How well do first-principles methods describe C26H34N4 (P-1)?

Volume
- expt.: 8.30 Å³/atom (173 K, diffraction)
- calculated, PET-OMat-S+D3(BJ) (machine-learned potential): 7.901 Å³/atom
- calculated, r2SCAN+rVV10: 7.85 Å³/atom
- calculated, HSE06+D3: 8.056 Å³/atom
- calculated, rVV10: 7.923 Å³/atom